Computed values

- AuPd in P-6m2: r2SCAN resistivity from phonons at 300 K (in the basal plane) 5.330 μΩ cm, resistivity from phonons at 300 K (along c) 6.203 μΩ cm, electron-phonon coupling constant λ 0.174, electrons' mean free path at 300 K 21.96 nm [observed: AuPd (alloy, Fm-3m): resistivity 23.53 μΩ cm (293 K, recommended value from a critical evaluation of measurements)]
- Sn$_{4}$Ge$_{3}$Si$_{3}$ in Imm2, No. 44: r2SCAN volume 26.5 Å³/atom
- molybdenum phosphide MoP in P6$_{3}$/mmc, No. 194: r2SCAN longitudinal speed of sound in a polycrystal 7.741 km/s, transverse speed of sound in a polycrystal 4.655 km/s, elastic Debye temperature 629.1 K [observed: MoP (hexagonal WC-type, P-6m2): Debye temperature 573 K (single crystal, calorimetric, specific heat)]
- zinc cadmium arsenide Zn$_{3}$CdAs$_{8}$ in P-3m1, No. 164: r2SCAN+rVV10 (remark: doubtful: it includes the strain energy of another functional's geometry) formation energy 0.11 eV/atom
- GaAl$_{3}$As$_{2}$Bi$_{2}$ in Cm, No. 8: PBEsol+D3(BJ) volume 26.4 Å³/atom
- Na3WO3F3 in R3, +1.2% uniaxial strain along [0001]: PET-MAD-S 1.6 (machine-learned potential) energy relative to the unstrained cell 0.350 meV/atom, uniaxial stress, positive in tension 0.692 GPa
- FrLaO2 in P63/mmc, on the lattice of FrYO2: PBEsol lowest optical phonon at the zone centre (negative if imaginary) 38.82 cm⁻¹, mean electronic relative permittivity 4.712, long-wavelength refractive index (mean over directions) 2.171, birefringence (extraordinary less ordinary index) -0.082
- Ta-Nb-Rh compound TaNb$_{2}$Rh$_{3}$ in P4/mmm, No. 123: r2SCAN formation energy -0.47 eV/atom
- Mg$_{2}$Cd$_{2}$Hg$_{2}$TeS$_{5}$ in C2, No. 5, +1.5% uniaxial strain along [010]: PBEsol volume 25.7 Å³/atom
- YScGe$_{2}$O$_{7}$ in C2, No. 5: MACE-MPA-0 (machine-learned potential) bulk modulus 128 GPa
- W2PbP in Cmm2: r2SCAN density of states within about 0.4 eV of the Fermi level 0.591 states/eV per atom, highest zone-centre vibration of the computed cell 373.5 cm⁻¹
- lead tin sulfide PbSn$_{4}$S$_{5}$ in R-3m, No. 166: HSE06 formation energy -0.39 eV/atom